Computed values

formula; space group; system; experiment; functional; remark; computed band gap [eV]
Li2S; Pnma, #62; -; -; HSE06@PBE; -; 4.91
ReTe4W; P2_1/m, #11; under 6 GPa; -; r²SCAN+rVV10; -; 0.00
CoMnSb6; C2/m, #12; -; -; LDA; -; 0.00
O4PTi; Cmcm, #63; ε_biax = -0.5% in the (010) plane; -; r2SCAN; -; 0.00
GaMoTa2; Fm-3m, #225; cell parameters taken from Ta2MoLi; -; LDA; -; 0.00
In6P5As; Cm; +2% uniaxial strain along [001]; -; LAK; -; 1.38
Fe4Pt; R-3m, #166; cell parameters taken from Fe4Co; -; r2SCAN; -; 0.00
AlInMgO4; R3m, #160; -; -; PBE; -; 2.47
MgHgI4; P-4m2; -; -; PBE0; -; 3.36
gamma-Bi2O7Sn2; -; -; Bi2O7Sn2 (phase not stated): optical gap = 2.75 eV (Tauc plot, hydrothermal powder, UV-vis diffuse reflectance); PBE0; -; 4.55
ordered Ge0.5Si0.5O2; P-3m1, #164; -; -; PBE+D3(BJ); -; 3.65
ordered CsI0.5Br0.5; Fm-3m, #225; -; -; LDA; -; 4.18
ordered In0.5Ga0.5S; P-6m2, #187; -; -; PBE+D3; -; 0.87
paraelectric LiNbO3; -; ε_biax = +1% in the (0001) plane; unstrained LiNbO3 (R3c): band gap = 3.76 eV (powder, diffuse reflectance); HSE06@PBE; -; 4.41
ordered Cs0.5Na0.5I; P-3m1, #164; -; -; LDA; -; 3.20
2H-MoTe2; -; uniaxial strain ∥ [11-20]: +2%, transverse dimensions constant; unstrained MoTe2 (P63/mmc): band gap = 1.0 eV (indirect, bulk); LDA; -; 0.72
HfN2OZr; Cm, #8; ε_biax = +4.5% in the (010) plane; -; HSE06@PBE; -; 2.97
1T-S2Sn; -; (0001) in-plane biaxial strain of +3%, no out-of-plane cell relaxation; unstrained S2Sn (hexagonal, P-3m1): band gap = 2.3 eV; HSE06@PBE; -; 1.87
CdPbSe2; Cm, #8; -; -; HSE06@PBE; -; 0.37
GaInNSb; P222_1, #17; -; -; PW91; -; 0.00
AlGaInP3; Imm2, #44; ε_biax = -1% in the (001) plane; -; PBE0@PBE; -; 2.82
CdPbSSe; R3m, #160; (0001) in-plane biaxial strain of +3%, no out-of-plane cell relaxation; -; rev-vdW-DF2; -; 0.84
Sr4As2O; I4/mmm; on the lattice of Sr4P2O; -; HSE06@PBE; -; 1.87
beta-N4Si3; -; (0001) in-plane biaxial strain of +1.5%, no out-of-plane cell relaxation; unstrained N4Si3 (amorphous): band gap = 5.0 eV (298 K); GFN1-xTB (tight binding); -; 4.55
GaN; P63/mmc; -; GaN (P63mc): band gap = 3.34 eV; HSE06@PBE; -; 2.49
GaB4N3P2; R3m; +3% biaxial strain in the (0001) plane, other dimensions held; -; PBEsol; -; 0.53
ordered In0.5Ga0.5P0.5As0.5; P3m1, #156; [0001] axis strained uniaxially by +2.25%; -; PBEsol; doubtful: the gap is so narrow that the bands may be crossed or inverted; 0.13
ordered Hf0.5Zr0.5O2; P-4m2, #115; ε_biax = +0.5% in the (110) plane; -; PBE; -; 4.25
ordered Cs0.5Rb0.5Cl; P-3m1, #164; -; -; PBE0; -; 6.98
Pb3SeTe4Zn2; C2/m, #12; -; -; r2SCAN; -; 0.54
GeN4Sn2; P2_1/m, #11; ε_biax = +1% in the (001) plane; -; PBEsol; -; 0.26
AgORb; I4/mmm, #139; ε_biax = -1.5% in the (001) plane; -; PBEsol; -; 1.53